Calculated properties

Within SOGGA, In2Al5As4Sb3 (R3m) (+1.5% uniaxial strain along [0001], other dimensions held) is found to have a calculated energy band gap of 0.00 eV.
Within HSE, orthorhombic Y<sub>3</sub>Co<sub>3</sub>Ge (No. 63) (remark: doubtful: it relaxed to a cell whose proportions differ from the given one's by over 8%) is found to have a heat of formation of -0.07 eV per atom.
trigonal Ga<sub>4</sub>Al<sub>4</sub>Se<sub>7</sub>S (No. 156) (at 3 gigapascals) was studied in PET-MAD-S 1.6+D3(BJ) (machine-learned potential), where its atomic volume equals 22.5 A^3/atom.
Within GGA-PBEsol, monoclinic Cs<sub>2</sub>PuO<sub>2</sub>Br<sub>4</sub> (No. 12) is found to have an atomic volume of 31.9 A^3/atom.
Within r²SCAN, AlB2-type CrB2 (P6/mmm) is found to have a heat of formation of -0.34 eV per atom. In experiments on it, the formation enthalpy is -119 kJ/mol (at 298 K, by solute-solvent drop calorimetry).
tetragonal BaSc<sub>2</sub>SnO<sub>6</sub> (No. 123) was studied in MACE-MPA-0 (machine-learned potential), where its atomic volume equals 14.1 A^3/atom.
InGa3P3Sb (P3m1) was studied in GGA-PBEsol, where its G<sub>Hill</sub> equals 35.90 GPa, its Young's modulus E in the Hill approximation equals 91.36 GPa, its elastic stiffness c11 equals 115.9 GPa, its elastic stiffness c12 equals 48.48 GPa, its elastic stiffness c13 equals 31.75 GPa and its elastic stiffness c33 equals 146.3 GPa.
monoclinic Al<sub>2</sub>Ga<sub>2</sub>SnO<sub>8</sub> (No. 12) was studied in GW (G0W0@r2SCAN), where its calculated E<sub>g</sub>^dir equals 5.432 eV.
Within SevenNet-l3i5 (machine-learned potential), orthorhombic HfCoNiSi<sub>2</sub> (No. 66) is found to have a heat of formation of -0.78 eV per atom.
Within BEEF-vdW, tetragonal HfZr<sub>4</sub>MoSi<sub>4</sub> (No. 83) is found to have a heat of formation of -0.83 eV per atom.
Within r2SCAN+D3(BJ), TaTiVHfS8 (P2/m) is found to have a magnetic moment per atom of 0.16 μB per atom.
tetragonal YZrGe (No. 139) was studied in GGA-PBEsol, where its density of states within about 0.2 eV of the Fermi energy equals 1.096 states/eV per atom.
Within HSE, Nb2TiGeC4 (P3m1) is found to have a calculated energy band gap of 0.00 eV.
orthorhombic PbH<sub>3</sub>Br (No. 36) (at 2.5 gigapascals) was studied in r2SCAN+D3(BJ), where its calculated E<sub>g</sub>^dir equals 3.365 eV.
tetragonal BaSr<sub>4</sub>Ca<sub>4</sub> (No. 139) was studied in GGA-PBEsol, where its atomic volume equals 47.4 A^3/atom.
rhombohedral ScGa<sub>2</sub>BN<sub>4</sub> (No. 160) was studied in rev-vdW-DF2, where its m<sub>e</sub>* equals 0.26 m0.
AlIn2Se3 (P1) (+3.6% uniaxial strain along [010]) was studied in SevenNet-0+D3(BJ) (machine-learned potential), where its strain energy E<sub>s</sub> equals 6.210 meV/atom and its uniaxial tensile stress (negative in compression) equals 1.947 GPa.
Within SOGGA, orthorhombic Ca<sub>4</sub>AgTiN<sub>2</sub> (No. 38) is found to have a density of states within about 0.2 eV of the Fermi energy of 0.479 states/eV per atom, a spin polarization ratio near the Fermi energy of 22.67 % and a max. atomic spin moment m<sub>s</sub> of 1.657 μ_B.
trigonal MnBi<sub>2</sub>O<sub>6</sub> (No. 162) was studied in MS2 (remark: not the ground state), where its density of states within about 0.2 eV of the Fermi energy equals 0.315 states/eV per atom, its spin polarization ratio near the Fermi energy equals -0.21 % and its max. atomic spin moment m<sub>s</sub> equals 2.655 μ_B.
HfRhPtZn (I-4m2) was studied in PET-OMat-S (machine-learned potential) (remark: without LO-TO splitting), where its highest optical phonon frequency at Γ equals 181 1/cm.
cinnabar (mercury sulfide) (at 0.5 gigapascals) was studied in r2SCAN+D3(BJ), where its m<sub>e</sub>* equals 0.57 m0. In experiments on HgS (zinc blende, F-43m) at ambient pressure, the electron mass is 0.05 m_e.
Within HSE, tetragonal ordered Ta<sub>0.5</sub>Nb<sub>0.5</sub> (No. 123) is found to have a density of states within about 0.4 eV of the Fermi energy of 1.163 states/eV per atom.
Within DFT-LDA, rhombohedral ordered Sn<sub>0.125</sub>Si<sub>0.875</sub>C (No. 160) (+1% (0001) biaxial strain) is found to have a calculated E<sub>g</sub>^dir of 2.456 eV.
Within PET-MAD-S 1.6 (machine-learned potential), LaCu3Al2 (P6/mmm) is found to have a lowest optical-branch frequency at the BZ center (negative for an imaginary mode) of 38.14 1/cm.